Simulation summary

PET-OMat-S+D3(BJ) (machine-learned potential) predicts that a sheet of Bi3Sb3S2Te7 (P1) (1 layer) (remark: doubtful) has a cleavage energy of 0.38 J m⁻².
r²SCAN predicts that the (101) surface of Rh5Al (P4/mmm) (10.6 Å film) has an average distance from each atom to its closest neighbor of 2.556 Å, a film thickness (nucleus to nucleus) of 9.672 Å and a shortest interatomic contact of 2.462 Å.
SCAN+rVV10 predicts that a slab model of the (010) surface of LaPTe (film thickness ~8 Å, plane indexed on the ordered lattice, S replacing the outermost Te atoms) has an ionization potential of 4.04 eV.
vdW-DF-cx gives a slab model of the (001) surface of Au₄Cu₂Zn₃ (thickness ≈ 12 Å, indices referred to the ordered cell) an E_vac − EF of 4.47 eV.
DFT-LDA predicts that CuHg₂AlS₄ (I4̄, No. 82) (remark: doubtful: the gap is so narrow that the bands may be inverted) has a directionally averaged hole effective mass (harmonic mean) of 0.168 m_e.
HSE predicts that the (112̄0) facet of TaFeGe (P6₃mc, No. 186) (thickness t = 4.1 Å) has a DOS within ~0.2 eV of EF of 0.331 states/eV per atom, a degree of spin polarisation around EF of 23.99 % and a maximum spin magnetic moment on a single atom of 3.158 Bohr magnetons.
Measurements on WSSe (P3m1) find an optical gap of 1.84 eV (film, 1 layer, photoluminescence band centre). rev-vdW-DF2 predicts that a 2D sheet of WSSe (Pnma, No. 62) (thickness of 3 layers) has a calculated band gap of 1.19 eV.
PET-OMat-S (machine-learned potential) predicts that the (110) facet of Zr₂Ti₂CrN₅ (I4mm, No. 107) (thickness t = 4.4 Å) (remark: not the ground state) has a surface formation energy of 1.05 J m⁻².
GGA-PBEsol predicts that a neutral titanium monovacancy (VTi) in magnesium titanate (P1̄, No. 2) (30-site supercell) has a mean radial shift ⟨Δr⟩ of the defect's first neighbours (negative if inward) of 0.207 Å and a largest displacement of a host atom of 0.393 Å.
GGA-PBEsol predicts that a neutral niobium monovacancy (VNb) (site 1 of 4) in Ta₂Nb₄C₃ (Cm, No. 8) (27-site supercell) has a DOS within ~0.4 eV of EF of 0.508 states/eV per atom.
DFT-LDA predicts that a 2D sheet of NaH₃O₂ (Pbca, No. 61) (thickness of 2 layers) has a CBM depth below vacuum of 1.61 eV.
r²SCAN gives the (110) surface of MnAuAg (I4mm) (4.7 Å film) a DOS within ~0.2 eV of EF of 0.472 states/eV per atom, a degree of spin polarisation around EF of -30.26 % and a maximum spin magnetic moment on a single atom of 4.418 Bohr magnetons.
DFT-LDA predicts that the (112̄0) facet of MgHgZn₂S₄ (R3m, No. 160) (thickness t = 7.8 Å) has an ionization potential of 6.07 eV.
DFT-LDA gives sulfur replacing tellurium (STe) in Cu₂ZnAlTe₄ (I4̄2m, No. 121) (substitution level 1/16) a DOS within ~0.4 eV of EF of 0.439 states/eV per atom.
PET-OMat-S (machine-learned potential) predicts that the (10-11) surface of Li2ZrF6 (P-31m) (9.5 Å film) has a surface formation energy of 0.33 J m⁻².
GGA-PBEsol predicts that CsNaMgO₂ (C2/c, No. 15) has an electron effective mass of 0.32 m_e.